First-principles data

At the HSE06 level, rhombohedral AgInSTe in R3m, rhombohedral shows a mean atomic volume of 30 Å³ per atom.
At the PBEsol level, trigonal La3YLu2O9 in P3m1, trigonal (ε_[0001] = +0.5%, uniaxial) shows a mean atomic volume of 14 Å³ per atom.
According to PBEsol, rhombohedral Mg2Sc2Pt3 in R-3m, rhombohedral has a mean atomic volume of 18 Å³ per atom.
At the PET-OMat-S+D3(BJ) (machine-learned potential) level, monoclinic In2GaTeSe2 in Cm, monoclinic (ε_[100] = -3%, uniaxial) shows a mean atomic volume of 29 Å³ per atom.
According to HSEsol, tetragonal MgGa6Al in P4/mmm, tetragonal (5 GPa) has a mean atomic volume of 16 Å³ per atom.
At the PET-OMat-S (machine-learned potential) level, trigonal AuAgPd2In2 in P3m1, trigonal shows a mean atomic volume of 18 Å³ per atom.
At the MACE-MPA-0 (machine-learned potential) level, rhombohedral bismuth sulfide in R-3c, rhombohedral shows a mean atomic volume of 28 Å³ per atom. When Bi2S3 (Pnma) is measured, the volume is 25.11 Å³/atom (diffraction).
At the r2SCAN level, hexagonal In2Bi3Sb in P-6m2, hexagonal (ε_[0001] = -4.5%, uniaxial) (remark: doubtful: the k-mesh, or the interpolation on it, may be too coarse) shows a mean atomic volume of 30 Å³ per atom.
According to PET-MAD-S 1.6+D3(BJ) (machine-learned potential), rhombohedral Ca2AuO2I in R-3m, rhombohedral (+1.5% (10-10) biaxial strain) has a mean atomic volume of 22 Å³ per atom.
At the HSE06+D3(BJ) level, rhombohedral CS14 in R-3m, rhombohedral (1.5 GPa) shows a mean atomic volume of 23 Å³ per atom. As measured, CS14 (R-3m) at ambient pressure has a volume of 25.30 Å³/atom (diffraction).
According to HSE06+D3, CS2 in Pa-3 has a mean atomic volume of 31 Å³ per atom.
According to PET-OMat-S (machine-learned potential), Ag7Zn3 in C2/m has a mean atomic volume of 17 Å³ per atom.
At the LDA level, tetragonal carbon dioxide in P42/mnm, tetragonal (2 GPa) shows a mean atomic volume of 11 Å³ per atom. When CO2 (Pa-3) at ambient pressure is measured, the volume is 14.82 Å³/atom (150 K, diffraction).
At the r2SCAN+rVV10 level, tetragonal Zr6RuRh in I4/mmm, tetragonal (-1.2% (001) biaxial strain) shows a mean atomic volume of 20 Å³ per atom.
At the SCAN level, cubic KNbS3 in Pm-3m, cubic shows a mean atomic volume of 23 Å³ per atom.
At the PBEsol level, tetragonal RbGaHf2O6 in P4/mmm, tetragonal (+3% (110) biaxial strain) shows a mean atomic volume of 15 Å³ per atom.
At the r2SCAN level, monoclinic Ta2SnO6 in C2/m, monoclinic (-1.6% (001) biaxial strain) shows a mean atomic volume of 14 Å³ per atom. In the lab, unstrained Ta2SnO6 (Cc) shows a volume of 12.85 Å³/atom (diffraction).
According to HSE06, tetragonal CsKSe in P4/nmm, tetragonal has a mean atomic volume of 40 Å³ per atom.
At the PBEsol level, orthorhombic CdHg4Se3STe in C2221, orthorhombic shows a mean atomic volume of 29 Å³ per atom.
According to PET-OMat-S (machine-learned potential), GdAg2Zn in C2/c has a mean atomic volume of 21 Å³ per atom.
At the r2SCAN level, rhombohedral HgB2GeO6 in R-3, rhombohedral (-1.5% (11-20) biaxial strain) shows a mean atomic volume of 10 Å³ per atom.
According to PET-OMat-S+D3(BJ) (machine-learned potential), triclinic Zn4As3P5 in P1, triclinic has a mean atomic volume of 21 Å³ per atom.
At the PET-OMat-S (machine-learned potential) level, tetragonal TiV2CN2 in I4/mmm, tetragonal shows a mean atomic volume of 9 Å³ per atom.
According to Stillinger-Weber (force field), rhombohedral Hg7Se6Te in R3m, rhombohedral has a mean atomic volume of 29 Å³ per atom.